First-principles data

BiPSc₂ (P6₃/mmc, hexagonal), at 0.5 GPa; r²SCAN; lattice constant a 3.914 Å; lattice constant c 13.56 Å; density 6.090 g/cm³; mean distance to the nearest neighbour 2.752 Å; shortest distance from Bi to its first shell of neighbours 2.995 Å; longest distance from Bi to its first shell of neighbours 2.995 Å
ordered Ga₀.₃₇₅Al₀.₆₂₅ (Cmmm, orthorhombic); r²SCAN (remark: doubtful: the k-mesh, or the interpolation on it, may be too coarse); lattice constant a 7.814 Å; lattice constant b 7.918 Å; lattice constant c 4.239 Å; mean distance to the nearest neighbour 2.772 Å
full-Heusler AuBa₂Sb; r²SCAN; lattice constant a 8.265 Å; density 6.981 g/cm³; mean distance to the nearest neighbour 3.579 Å
AlIn₂N₄Sc (Cmmm, orthorhombic); HSE06; lattice constant a 6.332 Å; lattice constant b 8.931 Å; lattice constant c 3.182 Å; density 6.600 g/cm³; mean distance to the nearest neighbour 2.183 Å
Cs₂I₅STa (I4mm, tetragonal); HSE06; lattice constant a 8.177 Å; lattice constant c 11.93 Å; density 4.636 g/cm³; mean distance to the nearest neighbour 2.973 Å; mean distance from Cs to its 12 nearest neighbours 4.139 Å
Si2CN4 (Aea2); r²SCAN; lattice constant a 5.468 Å; lattice constant b 13.93 Å; lattice constant c 4.850 Å; density 2.234 g/cm³; mean distance to the nearest neighbour 1.490 Å; shortest distance from N to its first shell of neighbours 1.202 Å [measured: a = 5.44, b = 13.58, c = 4.81 Å (powder, diffraction, on the paper's own axes)]
BGaP₂ (P3m1, trigonal); r²SCAN; lattice constant a 3.510 Å; lattice constant c 11.84 Å; density 3.745 g/cm³; mean distance to the nearest neighbour 2.102 Å
KAgO2 (Pmmm); HSE06; lattice constant a 2.973 Å; lattice constant b 3.668 Å; lattice constant c 5.898 Å; density 4.620 g/cm³; mean distance to the nearest neighbour 2.211 Å